monoclinic NaCoZr$_{2}$F$_{11}$ (space group C2/m, monoclinic), +1% uniaxial strain along [010]; DFT (PBEsol); cell volume per atom: 14.2 Å³/atom; vs lab value: unstrained NaCoZr2F11 (C2/m): volume 13.98 Å³/atom (293 K, diffraction)
KYHf2O6 (space group Amm2), on the lattice of KLaHf2O6; DFT (PBEsol); average nearest-neighbor distance ⟨d$_{NN}$⟩: 2.137 Å; mean distance d$_{avg}$ of the 11 nearest atoms from the Y site: 2.750 Å
cubic Ca$_{3}$VO$_{4}$ (space group Pm$\bar{3}$m, cubic); r2SCAN meta-GGA; theoretical E$_{gap}$: 2.52 eV
ZrTiS$_{2}$Se$_{2}$, 2D form, +0.5% uniaxial strain along a shortest lattice vector; r2SCAN meta-GGA; conduction band minimum below the vacuum level: 5.47 eV
MgVAsO6 (space group Cm), at 1.5 GPa; r2SCAN meta-GGA; theoretical lowest direct bandgap: 2.590 eV
monoclinic Cs$_{4}$PdNiSb$_{4}$ (space group C2/m, monoclinic); DFT (PBEsol); density: 5.318 g cm⁻³; average nearest-neighbor distance ⟨d$_{NN}$⟩: 2.952 Å; a-axis lattice constant: 14.82 Å; unit-cell parameter b: 7.554 Å; cell length c: 6.606 Å; lattice parameter β (conventional cell): 91.23 °
Mo3ReS8 (space group #44); GFN1-xTB (tight binding) (remark: doubtful: it relaxed to a cell whose proportions differ from the given one's by over 8%); lowest zone-center optical phonon frequency (negative if imaginary): 18.14 cm-1
tetragonal Zn$_{2}$SeTe (space group P$\bar{4}$m2, tetragonal); DFT (PBE); density: 5.297 g cm⁻³; average nearest-neighbor distance ⟨d$_{NN}$⟩: 2.550 Å; a-axis lattice constant: 4.220 Å; cell length c: 5.937 Å; mean distance d$_{avg}$ of the 4 nearest atoms from the Zn site: 2.581 Å
HfTi3O8 (space group Cmmm); HSE06 hybrid DFT; theoretical lowest direct bandgap: 3.592 eV
orthorhombic GaSb$_{2}$BN$_{4}$ (space group Pmm2, orthorhombic); rev-vdW-DF2; density: 5.460 g cm⁻³; average nearest-neighbor distance ⟨d$_{NN}$⟩: 1.763 Å; a-axis lattice constant: 3.049 Å; unit-cell parameter b: 6.059 Å; cell length c: 6.257 Å; mean distance d$_{avg}$ of the 3 nearest atoms from the Sb site: 2.183 Å
rhombohedral Li$_{3}$Fe$_{3}$PdO$_{8}$ (space group R$\bar{3}$m, rhombohedral), -0.8% biaxial strain in the (0001) plane; MACE-MPA-0 (machine-learned potential); cell volume per atom: 10.4 Å³/atom
orthorhombic HfZr$_{5}$Ti$_{4}$Si$_{6}$ (space group Amm2, orthorhombic), +1% biaxial strain in the (001) plane; DFT (PBE); N(E) within ~0.4 eV of E$_{F}$: 0.619 states/eV per atom; energy difference ΔE with respect to the unstrained lattice: 2.554 meV per atom; average in-plane stress (tensile positive): 2.720 GPa